r2SCAN+U+rVV10 gives Br6CaFe2 (Pnnm) a V/N of 27 Å³/atom. r2SCAN+rVV10 gives CuOSeY (P4/mmm) a V/N of 16 Å³/atom. r2SCAN gives Mg2Si2Sr (I4/mmm) a V/N of 23 Å³/atom. r2SCAN gives RuTc3 (P6_3/mmc) a V/N of 14 Å³/atom. HSE06 predicts that KO4Os (I4_1/a) has a V/N of 18 Å³/atom. PBEsol predicts that CoS2 (cobalt disulfide) (C2/m) has a V/N of 14 Å³/atom. Experiment gives CoS2 (Pa-3) a volume of 14.16 Å³/atom (295 K, diffraction). PBE gives Ce2ScB4 (R-3m) a V/N of 14 Å³/atom. r2SCAN+rVV10 gives Cl4O3U2 (C2/m) a V/N of 22 Å³/atom.